DFT results

formula; space group; case; method; remark; calculated lowest direct band-gap energy E_dir [eV]; expt.
As2S8TiZn; C2; -; HSE06 hybrid DFT; -; 1.273; -
LiGaO2 (lithium gallium oxide); I41/amd; -; HSE06 hybrid DFT; -; 5.525; LiGaO2 (orthorhombic, Pna21): band gap = 5.6 eV
MgZnSSe; P3m1; (11-20) surface, 6.1 Å film; PBEsol+D3(BJ); -; 2.625; -
ordered In0.75Al0.25N; P3m1; -; DFT (PBE); -; 0.317; -
Al2CO; R3m; (11-20) facet, film 9.7 angstroms in thickness; r2SCAN meta-GGA; -; 0.484; -
BiSSbTe2; C2/m; 2D sheet, 1 ML; PBE0@PBE; -; 2.061; -
MoSTe; P-3m1; 2D sheet, 5L; PBE+D3(BJ); doubtful: the gap is so narrow that the bands may be crossed or inverted; 1.294; -
HfTiO4; I-4m2; -; HSE06 hybrid DFT; -; 4.103; -
YTlBr4; Cmmm; (010) surface, 20.9 Å film; HSE06@PBE; -; 4.299; -
S3Sb2; R-3m; 2D sheet, 1 ML; revPBE; -; 1.045; bulk S3Sb2 (Pnma): smallest direct gap = 1.72 eV (single crystal, optical absorption)
zincblende AlAs; -; (110) facet, film 6.1 angstroms in thickness; HSE06@PBE; -; 1.256; bulk AlAs (F-43m): smallest direct gap = 3.02 eV (300 K)
Sb2Sn2Te5; Cm; (010) facet, film 12.4 angstroms in thickness; HSEsol; -; 0.920; -
ordered InSe0.5S0.5; R3m; 2D sheet, 4L; r2SCAN+D3(BJ); -; 1.115; -
scheelite-type MoO4Sr; -; (001) facet, film 6.1 angstroms in thickness; PBE0@PBE; -; 6.392; -
CuPt-ordered InSb0.5As0.5; R3m; (11-20) facet, film 6.7 angstroms in thickness; HSE06 hybrid DFT; -; 1.127; InSb0.5As0.5 (alloy, zinc blende, F-43m): band gap = 0.11 eV (film, 5 K, magneto-infrared transmission)
WS2 (tungsten sulfide); P63/mmc; -; HSE06 hybrid DFT; -; 2.325; smallest direct gap = 1.97 eV (roughly, as the A exciton's energy, at an unstated temperature, by spectroscopic ellipsometry, on exfoliated multilayer flakes)
ordered In0.5Ga0.5Se; R3m; 2D sheet, 1 ML; DFT-LDA; -; 1.473; -
ordered GeAs0.5P0.5; Cm; 2D sheet, 1 ML; PBE0@PBE; -; 2.898; -
Ge2TeSe; Pmc21; sheet, 2 layers; rev-vdW-DF2; doubtful: the cells may differ in a second way, such as a distortion that only some of them made, so their differences needn't come from the stated change; 0.595; -
In5NP3As; Imm2; (010) surface, 6.1 Å film; DFT (PBEsol); doubtful: the gap is so narrow that the bands may be crossed or inverted; 0.065; -
ordered Mg0.2Zn0.8O; I4/mmm; (110) facet, film 8.5 angstroms in thickness; r2SCAN+D3(BJ)-ATM; -; 2.007; Mg0.2Zn0.8O (alloy, Fm-3m): smallest direct gap = 4.73 eV (film, abstract says band gap)
ordered InP0.8As0.2; Imm2; (100) facet, film 6.4 angstroms in thickness; RPBE; -; 0.966; -
Ag2CO3; P21/m; (001) surface, 4.9 Å film; DFT (PBEsol); -; 1.964; -
YAlO3; Pnma; (100) surface, 8.0 Å film; DFT (PBEsol); -; 3.515; -
rock-salt MgS; Fm-3m; (001) surface, 10.4 Å film; HSE06@PBE; -; 4.387; -
SSeSi; P3m1; -; PBE+D3(BJ); -; 1.451; -
BaAgBi; P63/mmc; (11-20) surface, 9.8 Å film; HSE06 hybrid DFT; -; 0.853; -
ordered Ge0.4Si0.6; C2/m; (001) facet, H-passivated thin film, t = 10.6 Å; PBE0@PBE; -; 2.608; -
Cd2STe2Zn; P3m1; (11-20) facet, film 8.6 angstroms in thickness; HSE06@PBE; -; 2.261; -
zinc-blende SiGe; F-43m; -; PBE0@PBE; -; 3.142; -
Al2CS; P3m1; (11-20) surface, 3.4 Å film; DFT (PBEsol); -; 2.150; -
cubic AlN; F-43m; (110) facet, film 18.6 angstroms in thickness; HSE06@PBE; -; 4.217; AlN (F-43m): smallest direct gap = 5.93 eV (film, spectroscopic ellipsometry)